Calculated properties

LDA predicts that CsCrSb2S7 (C2, #5) (120° magnetic spiral) has a calculated bandgap of 0.16 eV.
TASK gives B2 RhAl (Pm-3m) (+1% biaxial strain in the (110) plane) a density of states within about 0.2 eV of the Fermi energy of 0.271 states/eV per atom and an average Fermi velocity of 6.026 10⁵ m/s.
LDA gives wurtzite CdTe (P6_3mc, #186) an average volume per atom of 33.1 Å³/atom. In the lab, CdTe (F-43m) shows a volume of 34.01 Å³/atom (diffraction).
HSE gives MoPt2 (Immm, #71) (at 8 GPa) a density of states within about 0.2 eV of the Fermi energy of 0.469 states/eV per atom and an average Fermi velocity of 6.698 10⁵ m/s.